Crystal & Space group & System & Theory & Remark & Result & measured \\
\hline
MnFeSi$_{4}$ & I422, #97 & on the lattice of MnFeGe4 & GGA-PBEsol & - & calculated band gap 0.00 eV & - \\
ordered PbZr$_{0.6}$Ti$_{0.4}$O$_{3}$ & R3m, #160 & -2.4% biaxial strain in the (0001) plane & MACE-MPA-0 (machine-learned potential) & - & volume 14.0 Å³ per atom & - \\
quartz (SiO$_{2}$) & P3$_{2}$21, #154 & +3% uniaxial strain along [0001], other dimensions held & GGA-PBEsol & - & electron effective mass 3.30 electron masses & SiO2 (amorphous): electron mass 0.5 m_e (film, tunnelling effective mass, thermally grown thin oxide, Fowler-Nordheim tunnelling) \\
ordered Ge$_{0.75}$Si$_{0.25}$O$_{2}$ & Cmmm, #65 & - & PBE0 & - & calculated smallest direct gap 4.996 eV & - \\
Au & Fm-3m & - & vdW-DF-cx & - & density of states within about 0.2 eV of the Fermi level 0.276 states/eV per atom; mean Fermi velocity 13.77 10⁵ m/s; shear modulus (Hill average) 38.80 GPa; Young's modulus (Hill average) 109.0 GPa; elastic constant C11 213.5 GPa; elastic constant C12 176.8 GPa & shear modulus 27 GPa (approximate value), Young's modulus 78.5 GPa (fcc), C11 192.44 GPa (single crystal, 296.5 K), C12 157 GPa (fcc) \\
Cu$_{2}$Mn$_{3}$NbO$_{8}$ & P6$_{3}$mc, #186 & - & PBE+U & - & magnetic moment 0.86 μB per atom & - \\
alpha-Ge & - & - & LDA & - & volume 22.2 Å³ per atom & volume 22.63 Å³/atom (diffraction) \\
ZnS & P3m1 & - & HSE06@PBE & - & calculated smallest direct gap 3.167 eV & ZnS (zinc blende, F-43m): band gap 3.7 eV \\
ZrSe$_{2}$ & Fm$\bar{3}$m, #225 & - & GGA-PBEsol & - & lowest optical phonon at the zone centre (negative if imaginary) 127.4 cm⁻¹ & - \\
ordered Hg$_{0.5}$Zn$_{0.5}$S & Cm, #8 & +1.6% biaxial strain in the (001) plane & r²SCAN & - & calculated band gap 0.87 eV & - \\
KMnI$_{3}$ & P6$_{3}$/mmc, #194 & - & SevenNet-l3i5 (machine-learned potential) & - & formation energy -0.96 eV per atom & - \\
MnFePt$_{3}$Ni$_{3}$ & P$\bar{4}$m2, #115 & -3% biaxial strain in the (001) plane & r²SCAN & - & density of states within about 0.2 eV of the Fermi level 0.435 states/eV per atom; spin polarisation near the Fermi level -28.77 %; largest spin moment on one atom 3.881 μB; energy relative to the unstrained cell 24.38 meV/atom; mean in-plane stress, positive in tension -10.54 GPa & - \\
CaBiI & Fmmm, #69 & at 6 GPa & r²SCAN & - & calculated band gap 0.00 eV & - \\
Fe & Fm-3m & - & SevenNet-l3i5 (machine-learned potential) & - & bulk modulus 123 GPa & Fe (Im-3m): bulk modulus 168.3 GPa (300 K) \\
NbN & I41md & - & GGA-PBEsol & doubtful: the gap is so narrow that the bands may be inverted & electron effective mass 0.46 electron masses & - \\
wurtzite CuI & P6$_{3}$mc, #186 & - & r²SCAN & without LO-TO splitting & highest zone-center phonon 145 cm⁻¹ & CuI (zinc blende (gamma), F-43m): highest zone-centre phonon 133.3 cm⁻¹ (single crystal, 10 K, first-order Raman scattering) \\
Ga$_{3}$V$_{2}$As$_{3}$ & R32, #155 & - & r²SCAN & - & calculated band gap 0.00 eV & - \\
ScPbSe$_{2}$I & I$\bar{4}$m2, #119 & - & GGA-PBEsol & - & electron effective mass 0.24 electron masses & - \\
ZnCd3Te4 & P-43m & - & Stillinger-Weber (force field) & - & longitudinal speed of sound in a polycrystal 3.534 km/s; transverse speed of sound in a polycrystal 1.875 km/s; elastic Debye temperature 195.5 K & - \\
ordered W$_{0.5}$Mo$_{0.5}$Te$_{2}$ & Pm, #6 & +1.5% shear strain between [010] and [001] & LDA & - & calculated band gap 0.00 eV & - \\
γ-Ca$_{2}$SiO$_{4}$ & - & +2.4% biaxial strain in the (010) plane & GGA-PBEsol & - & longest distance from Si to its first shell of neighbours 1.672 Å; strain normal to the (010) plane -1.968 % & - \\
PbZnSSe & P3m1, #156 & +1.5% uniaxial strain along [1-100], other dimensions held & vdW-DF2 & doubtful: the gap is so narrow that the bands may be inverted & electron effective mass 0.15 electron masses & - \\
BiVAs$_{2}$Cl$_{2}$ & Pm, #6 & - & HSEsol & - & magnetic moment 0.33 μB per atom & - \\
Ga$_{2}$AlAs$_{3}$ & P3m1, #156 & +2.4% biaxial strain in the (0001) plane & GGA-PBEsol & - & lattice constant a 4.092 Å; lattice constant c 19.56 Å; density 4.580 g/cm³; mean distance to the nearest neighbour 2.470 Å; shortest distance from As to its first shell of neighbours 2.467 Å; strain normal to the (0001) plane -0.945 % & - \\